First-principles data

CuMgAuO4 [Imma]
functional: r2SCAN+U
volume: 13 Å³/atom

MnSrGe2S6 [C2/c, no. 15]
functional: r2SCAN+rVV10
volume: 25 Å³/atom

BiSn2Y6Te3 [C2/m, no. 12]
functional: r2SCAN+rVV10
volume: 30 Å³/atom

KV2O13I3 [Ima2, no. 46]
functional: DFT (r2SCAN)
volume: 15 Å³/atom
lab value: volume = 15.30 Å³/atom (293 K, diffraction)

Ba2NpMoO6 [I4/m]
functional: r2SCAN+U
volume: 15 Å³/atom

RhNi2Sc3 [P4/mmm, no. 123]
functional: DFT (r2SCAN)
volume: 16 Å³/atom

Cs3YTa2O8 [P-3m1]
functional: DFT (r2SCAN)
volume: 21 Å³/atom

Y5Ga2Te [I4/mcm]
functional: DFT (r2SCAN)
volume: 27 Å³/atom

InBaNaTe3 [P2_1/m, no. 11]
functional: r2SCAN+rVV10
volume: 37 Å³/atom

Cu4BaTe3 [Cmcm, no. 63]
functional: DFT (r2SCAN)
volume: 24 Å³/atom

PdSrAs [P-6m2, no. 187]
functional: DFT (r2SCAN)
volume: 24 Å³/atom

AgSc2Si2 [P4/mbm, no. 127]
functional: DFT (r2SCAN)
volume: 18 Å³/atom